Ir2Hg2O7 (Fd-3m, no. 227) | r²SCAN+rVV10 (remark: doubtful: the average over energy may be far from the value at the Fermi level itself, and can even change the other way) | density of states N(E) averaged over approximately EF ± 0.4 eV 0.567 states/eV per atom
Ga3B3N5P (P3m1, no. 156) | PBE+D3 (remark: doubtful) | density of states N(E) averaged over approximately EF ± 0.4 eV 0.121 states/eV per atom
Hf5N5O2 (C2/m, no. 12), -1.5% uniaxial strain along [010] | LDA | density of states N(E) averaged over approximately EF ± 0.4 eV 0.115 states/eV per atom
MnSe2 (Pa-3, no. 205) | LDA | density of states N(E) averaged over approximately EF ± 0.4 eV 0.810 states/eV per atom | spin polarisation near the Fermi level -87.23 % | maximum site-projected spin moment 1.083 Bohr magnetons [experimental value: MnSe2 (pyrite, Pa-3): ordered moment 5 μB (for Mn)]
ordered Ge0.5Sn0.5Se2 (Imma, no. 74), on the lattice of TiSnSe4 | MS2 | density of states N(E) averaged over approximately EF ± 0.4 eV 0.160 states/eV per atom
Ti6CN5 (C2/m, no. 12), +2% biaxial strain in the (100) plane | PBE | density of states N(E) averaged over approximately EF ± 0.4 eV 0.373 states/eV per atom
kagome LuMn6Sn6 (P6/mmm) | PBE | density of states N(E) averaged over approximately EF ± 0.4 eV 0.514 states/eV per atom | spin polarisation near the Fermi level -19.52 % | maximum site-projected spin moment 2.285 Bohr magnetons [experimental value: ordered moment 2.14 μB (for Mn, 2 K, neutron diffraction)]
Pd2Pt6GeSi7 (Pm), on the lattice of Pd2Ni6GeSi7 | r2SCAN | density of states N(E) averaged over approximately EF ± 0.4 eV 0.214 states/eV per atom
CoWP (Pnma, no. 62) | r2SCAN | density of states N(E) averaged over approximately EF ± 0.4 eV 0.596 states/eV per atom
VW3S8 (Pmm2, no. 25), at 8 GPa | r²SCAN+D3(BJ) | density of states N(E) averaged over approximately EF ± 0.4 eV 0.210 states/eV per atom
W3SnS6Se2 (Pm, no. 6), +3% biaxial strain in the (001) plane, other dimensions held | GFN1-xTB (tight binding) | density of states N(E) averaged over approximately EF ± 0.4 eV 0.176 states/eV per atom
Zr2WMoS8 (P3m1) | LDA (remark: doubtful) | density of states N(E) averaged over approximately EF ± 0.4 eV 0.166 states/eV per atom